At the hybrid DFT (HSE06) level, SrMg2Ag4 in I4/mmm shows a calculated electronic band gap of 0.0 eV.
According to DFT (r2SCAN), YIrH6 in R-3m has a calculated electronic band gap of 2.4 eV.
According to MGGAC, Ba2LaNbO6 in I4/m (+1.6% [100] uniaxial strain, lateral dimensions fixed) has a calculated electronic band gap of 3.8 eV.
At the hybrid DFT (HSE06) level, Co7Cu in Fm-3m shows a calculated electronic band gap of 0.0 eV.
At the hybrid DFT (HSE06) level, Ti2MoC in C2/m (keeping the Ti2NbC lattice) shows a calculated electronic band gap of 0.0 eV.
At the DFT-PBEsol level, HfSnPtSe6 in Cm (keeping the TiSnPtSe6 lattice) shows a calculated electronic band gap of 0.6 eV.
At the r2SCANh level, PtSiS3 in C2/m shows a calculated electronic band gap of 2.5 eV.
At the LC-ωPBE level, Cd3Zn3S2Te4 in Cm (+0.5% (001) biaxial strain) shows a calculated electronic band gap of 5.9 eV.
At the DFT-PBEsol level, Cu2CdSnS2Se2 in Fmm2 (remark: doubtful: the gap is so narrow that the bands may be crossed or inverted) shows a calculated electronic band gap of 0.0 eV.
At the DFT (LDA) level, Cs2BaCaZnSe4 in Cm ((010) plane strained biaxially by +3%, remaining dimensions unchanged) shows a calculated electronic band gap of 1.4 eV.
According to GW (G₀W₀@HSE06), B20 RuGe (under uniaxial strain of -1% in the [111] direction) (remark: doubtful) has a calculated electronic band gap of 0.5 eV. Experimentally, unstrained RuGe (B20 cubic, P213) has a band gap of 0.15 eV (ceramic, electrical resistivity).
At the DD-PBE0 level, BeZnTe2 in R3m (+1.5% (0001) biaxial strain) shows a calculated electronic band gap of 2.7 eV.